Calculated properties

| crystal | space group | method | mean atomic volume [Å³ per atom] | experiment |
|---|---|---|---|---|
| Cs1 Lu1 S2 | R-3m, no. 166 | r²SCAN+rVV10 | 27.3 | - |
| Co7 O12 | R-3, no. 148 | r²SCAN+rVV10 | 8.6 | - |
| C1 N4 Th2 | P-3m1, no. 164 | r²SCANh | 16.4 | - |
| Co1 P1 Se1 | Pca21, no. 29 | r²SCAN+rVV10 | 14.4 | - |
| Mo1 Nb1 W8 | R3m, no. 160 | r²SCAN | 16.1 | - |
| B4 S3 Se1 | Pm, no. 6 | r²SCAN+rVV10 | 14.4 | - |
| Au1 Cs1 Mg1 Se2 | Cmme, no. 67 | r²SCAN | 30.2 | - |
| Cs2 O9 Ru2 | R-3m, no. 166 | r²SCAN | 20.3 | - |
| H2 O2 Sr1 | Cm, no. 8 | r²SCAN+rVV10 | 13.0 | - |
| ScPtP | P63/mmc | r²SCAN | 17.0 | - |
| Al1 Co2 Li1 O4 | P-42m, no. 111 | r²SCAN+U | 10.9 | - |
| Ge2 Pd3 Sr1 | P6/mmm, no. 191 | r²SCAN | 18.8 | - |
| In5P3Te3 | Pmm2 | r²SCAN+rVV10 | 29.9 | - |
| Ac1 Nb1 O6 Ra2 | I4/m, no. 87 | HSE06 | 17.2 | - |
| Cl6 Mn1 Ni1 Tl2 | P4/mmm, no. 123 | r²SCAN+U+rVV10 | 23.5 | - |
| Cu1 I1 | Fm-3m, no. 225 | r²SCAN+rVV10 | 22.8 | Cu1 I1 (F-43m): volume = 29.08 Å³/atom (diffraction) |
| As1 Ba1 Cr1 | P4/nmm, no. 129 | r²SCAN+rVV10 | 25.5 | - |
| BT8 Si | - | r²SCAN | 18.2 | Si (Fd-3m): volume = 20.02 Å³/atom (diffraction) |
| LiMgNiF6 | Cmm2 | r²SCAN+U | 10.6 | - |
| Be2 Ir2 La1 | I4/mmm, no. 139 | r²SCAN | 16.7 | - |
| Mo2 O7 Sr1 | Ibam, no. 72 | r²SCAN | 17.5 | - |
| Cl6 Lu1 Y1 | Fm-3m, no. 225 | r²SCAN0 | 35.3 | - |
| C6 Pt1 Te2 | P-3m1, no. 164 | r²SCAN+rVV10 | 16.5 | - |
| Br5 Mn1 Tl3 | C2/m, no. 12 | r²SCAN+U+rVV10 | 30.0 | - |